Experimentally, CoF2 (P42/mnm) has a density of 4.46 g/cm³ (298 K). We ran r2SCAN+U+rVV10 on CoF₂ (cobalt(II) fluoride) [P3̄1m, trigonal] and found that its density is 4.76 g/cm³. We ran r²SCAN on the (011) surface plane of ZnIn₂As₂Te [Imm2, orthorhombic] (remark: may be polar) and found that its surface energy is 0.60 J/m2. We ran r²SCAN on Sr₃Au₂O₄ (strontium gold oxide) [Pnnm, orthorhombic] and found that its magnetic moment is 0.00 μB/atom. When Ag2Cu2O3 (I41/amd) is measured, the volume is 13.22 Å³/atom (diffraction). We ran r2SCAN+rVV10 on Ag₂Cu₂O₃ (silver copper oxide) [I4₁/amd, tetragonal] and found that its volume is 13.0 Å³/atom. When the Rb-Hg-Sn compound Rb₂HgSn [Cmcm, orthorhombic] is calculated with HSE, the theoretical band gap is 0.51 eV. We ran r²SCAN on Sr₂Pb₂MnFeTaWO₁₂ [Cc, monoclinic] and found that its density is 7.99 g/cm³, its energy above competing phases is 64 meV/atom and its cohesive energy is 5.74 eV/atom. We ran r2SCAN+U on MnFeIn₂O₆ (manganese iron indium oxide) [P6̄m2, hexagonal] and found that its shear modulus is 71 GPa and its Young's modulus is 190 GPa. When CoRuWTe₆ (cobalt ruthenium tungsten telluride) [P1̄, triclinic] is calculated with r2SCAN+rVV10, the density is 8.90 g/cm³, the energy above competing phases is 72 meV/atom, the cohesive energy is 4.07 eV/atom and the states at Fermi level is 0.19 per eV per atom. We ran r²SCAN on the (0001) surface of Sr2Th4H13 [P3m1] and found that its surface energy is 0.63 J/m2. We ran r²SCAN on the Mg-Au-Al compound Mg₃Au₂Al₅ [P1̄, triclinic] and found that its formation energy is -0.30 eV/atom. We ran r²SCAN on the (100) surface plane of Rh-Pd-Sn compound RhPdSn [Pnma, orthorhombic] (remark: perhaps lowered by a distortion) and found that its surface energy is 1.32 J/m2. When Ag2CdI4 [I-42m] is calculated with r2SCAN+rVV10, the bulk modulus is 18 GPa. When Pr₂Co₂O₇ (praseodymium cobalt oxide) [Fd3̄m, cubic] is calculated with r2SCAN+U, the volume is 12.0 Å³/atom. When Li₃B₄O₆N [Cc, monoclinic] is calculated with HSE, the theoretical band gap is 9.50 eV. When LiHgInSb2 [R3m] is calculated with r2SCAN+rVV10, the magnetic moment is 0.00 μB/atom. As measured, La2Co3 (Cmce) has a volume of 19.59 Å³/atom (diffraction). We ran r²SCAN on the La-Co compound La₂Co₃ [Cmce, orthorhombic] and found that its volume is 20.0 Å³/atom.